Simulation summary

Within r2SCAN meta-GGA, AuCo5Sn6 in P-3m1 is found to have a ΔH_f of 0.03 eV per atom.
A 2D sheet of InSe (+1.6% uniaxial strain along the shortest lattice vector) was studied in PBE0@PBE, where its E_vac − E_VBM equals 6.70 eV.
BiGa₂FeO₆ in R3 was studied in PBEsol+SOC (remark: not the ground state), where its net magnetic moment μ equals 0.50 μ_B/atom.
Measurements on FePt (P4/mmm) at ambient pressure find a net moment of 1.7 μB/atom. L10 FePt in P4/mmm (at 2 GPa) was studied in DFT (PBEsol), where its net magnetic moment μ equals 1.59 μ_B/atom.
Cu2ZnSnSe2Te2 in P1 (P1 order with 50% unlike pairs) was studied in SG4 (remark: doubtful: it includes the strain energy of another functional's geometry), where its ΔH_f equals -0.19 eV per atom.
Measurements on PbO2 (tetragonal, P42/mnm) find a formation enthalpy of -277.4 kJ/mol, or -0.9584 eV/atom (298 K). Within DFT (PBEsol), pyrite-type PbO₂ is found to have a ΔH_f of -0.83 eV per atom.
Within r2SCAN meta-GGA, BaRhO6Br in P312 is found to have a Debye temperature from elastic constants of 390.8 K.
GaAl₆NAs₆ in Cm was studied in r2SCAN meta-GGA, where its a-axis lattice constant equals 16.72 Å, its unit-cell parameter b equals 3.891 Å, its c-axis lattice parameter equals 9.500 Å, its mass per unit volume equals 4.013 g cm⁻³, its mean distance to the closest neighbouring atom equals 2.299 Å and its ∠(a, c) of the conventional cell equals 111.4 °.
Within r2SCAN meta-GGA, Sc₂Fe₉Ga in P4/mmm (remark: doubtful: it includes the strain energy of another functional's geometry) is found to have a ΔH_f of 0.05 eV per atom.
Within SCAN, Hf2ZrN in Cmmm is found to have a mean atomic volume of 17.3 Å³/atom.
Within SevenNet-0 (machine-learned potential), AgCuZnGeTe₄ in I-4 (remark: without LO-TO splitting) is found to have a top zone-centre optical mode of 183 1/cm.
Within DFT (PBEsol), NbW6Al in P4/mmm is found to have a DOS within ~0.2 eV of E_F of 0.732 states/eV per atom.